Simulation summary

According to r2SCAN meta-GGA, Ba2LaTaO6 (barium lanthanum tantalum oxide) in R-3 (biaxially strained by +3% in the (0001) plane) has a calculated direct band gap of 3.692 eV.

At the SevenNet-l3i5 (machine-learned potential) level, Sc2AlInN4 in Pmm2 (-2.4% biaxial strain in the (001) plane, other dimensions held) shows a strain energy per atom of 19.89 meV per atom and a mean in-plane stress σ_∥ (positive = tensile) of -12.40 GPa.

At the PET-OMat-S (machine-learned potential) level, rock salt hafnium monocarbide (biaxially strained by -1.6% in the (001) plane) shows a lowest zone-center optical phonon frequency (negative if imaginary) of 350.6 cm⁻¹.

According to PBE+rVV10L, Sr2ZrTiO6 (strontium zirconium titanium oxide) in P4mm has a formation enthalpy of -3.3 eV per atom.

According to GFN1-xTB (tight binding), Mo3 S6 Se2 W1 in Cm (remark: doubtful: it relaxed to a cell whose proportions differ from the given one's by over 8%) has an atomic volume of 18 Å3/atom.

At the r2SCAN meta-GGA level, a nanosheet of Sb2 Se2 Te1 (+2.25% in-plane uniaxial strain perpendicular to the shortest lattice vector) shows a calculated direct band gap of 1.138 eV.

At the Buckingham (force field) level, titania(B) in C2/m shows an atomic volume of 12 Å3/atom. As measured, TiO2 (P42/mnm) has a volume of 10.41 Å³/atom (diffraction).

At the PBE+U level, Cs6NiO4 in P63mc shows a maximum local spin moment of 1.780 Bohr magnetons.